DFT results

Within rVV10, a two-dimensional structure of AgInP2Se6 in #163 (4-layer-thick film) is found to have a CBM effective mass of 0.14 m0. Within r²SCAN, the (0 0 1) surface plane of FePt2Ni6 in #12 (14.4-Å-thick slab) is found to have a N(E) within ~0.2 eV of EF of 0.893 states/eV per atom, an electron spin polarization in an energy window around EF of -68.44 % and a largest atomic spin magnetic moment of 3.201 μ_B. Substitutional platinum on the zinc site in B3 ZnO (site fraction 1/16) was studied in AM05, where its largest atomic spin magnetic moment equals 1.236 μ_B. Within PBEsol, Ti3AlP in #63 is found to have a compression modulus of 120 GPa. Within r²SCAN, substitutional gadolinium on the indium site in rock-salt InTe (site fraction 1/16) (remark: doubtful) is found to have a substitution energy of -2.40 eV. Within PET-OMat-S (machine-learned potential), Ru2RhCo5 in #156 is found to have a compression modulus of 189 GPa. Within HSE12s, the (010) surface of K2HSBr in P21/m (7.2 Å film) is found to have a theoretical band-gap energy of 3.94 eV. Within PET-MAD-S 1.6 (machine-learned potential), AuCuSeS3 in P21/m is found to have an atomic volume of 20.9 Å3/atom. A neutral nickel vacancy in Fe2Co5Ni in #139 (32 atoms/cell) was studied in r²SCAN, where its total magnetic moment per cell equals 60.63 μ_B and its largest atomic spin magnetic moment equals 2.934 μ_B. Substitutional mercury on the gallium site in Ca3GaO in #221 (site fraction 1/7) was studied in PBEsol, where its N(E) within ~0.4 eV of EF equals 0.569 states/eV per atom. Co2AuCuSn4 in #164 was studied in HSE06, where its theoretical band-gap energy equals 0.00 eV. Within BEEF-vdW, a neutral tin-on-platinum antisite defect (site 1 of 2) in TiSnPt2Se8 in #156 (36 atoms/cell) is found to have a N(E) within ~0.4 eV of EF of 0.227 states/eV per atom. A (110) surface slab of La5AgZn4 (~8 Å thick, outermost Ag replaced by Li) was studied in PBEsol, where its N(E) within ~0.2 eV of EF equals 1.046 states/eV per atom. Substitutional scandium in Rh (site fraction 1/27) was studied in PET-MAD-S 1.6 (machine-learned potential), where its substitution energy equals -2.53 eV. A neutral sulfur-on-carbon antisite defect (next to 6 Zr) in HfZrCS in #164 (32-site supercell, all Δμ = 0 relative to the elemental phases) was studied in SevenNet-l3i5 (machine-learned potential), where its formation enthalpy equals -0.42 eV. Within HSE06, the (10-10) surface plane of Sc2Zr3N4 in #164 (5.6-Å-thick slab) is found to have a theoretical band-gap energy of 0.00 eV. Within HSE12s, the (100) surface of AgCd2AlO4 in I-42m (10.1 Å film) (remark: doubtful: this k-mesh is coarse for a metal) is found to have an ionization potential of 7.66 eV. A two-dimensional structure of PbCdBr2I2 in #12 (3-layer-thick film) was studied in PBEsol+D3(BJ), where its harmonic mean of the directional hole effective masses equals 0.712 m0. Within LDA, the (10-10) surface of HgZnO2 in R-3m (5.5 Å film) is found to have a theoretical band-gap energy of 0.00 eV. The (1 1 0) surface plane of Sc5RhAu4 in #123 (9.4-Å-thick slab) was studied in HSE06, where its E_vac − EF equals 3.73 eV. Within r²SCAN+D3(BJ), substitutional phosphorus on the tin site in 1T-SnSe2 (site fraction 1/9) is found to have a theoretical ε(lowest unoccupied) − ε(highest occupied) of 0.000 eV and a theoretical maximum gap around the Fermi energy of 0.278 eV. In the lab, undoped SnSe2 (CdI2 type (C6), P-3m1) shows a band gap of 1.0 eV (indirect). The (110) surface of Sc3PdNi2 in P4/mmm (4.5 Å film) was studied in HSE06, where its N(E) within ~0.2 eV of EF equals 0.588 states/eV per atom. Within PBEsol+D3(BJ), the (110) surface of AgZnGa in I4mm (12.2 Å film) is found to have an E_vac − EF of 4.36 eV. Within LDA, SrRu2GeP in #107 (remark: doubtful: it includes the strain energy of another functional's geometry) is found to have a formation energy per atom of -0.76 eV/atom. A neutral F vacancy (11-fold site) in Pb4F7I in Cmcm (24-atom cell) was studied in r²SCAN, where its total magnetic moment per cell equals 1 μ_B and its largest atomic spin magnetic moment equals 0.076 μ_B. A neutral tantalum vacancy in Ta2Pd9Zn in #123 (24-site supercell, all Δμ = 0 relative to the elemental phases) was studied in PBEsol, where its formation enthalpy equals 3.28 eV. Sc5As4Se in C2/m was studied in optPBE-vdW, where its N(E) within ~0.4 eV of EF equals 0.246 states/eV per atom. Within r²SCAN, TiNbSi in #189 is found to have a unit-cell parameter a of 6.800 Å, a lattice constant c of 3.560 Å, a volumetric mass density of 5.901 g cm⁻³, a mean NN distance of 2.579 Å and a shortest interatomic contact of 2.476 Å. A two-dimensional structure of ZrSSe in #10 (3-layer-thick film) was studied in r²SCAN+rVV10, where its CBM effective mass equals 0.43 m0. Within HSE06, the (11-20) surface plane of Mo2GaC in #160 (7.5-Å-thick slab) is found to have a theoretical band-gap energy of 0.00 eV. In experiments on bulk Mo2GaC (P63/mmc), the band gap is 0 eV (a metal, no gap). A neutral H interstitial in Sc6Sn2O in P-3m1 (27-atom cell) was studied in HSE06, where its N(E) within ~0.4 eV of EF equals 0.779 states/eV per atom. Within BEEF-vdW, the (0 0 1) surface plane of Zr5S2 in #15 (9.6-Å-thick slab) is found to have a N(E) within ~0.2 eV of EF of 1.004 states/eV per atom.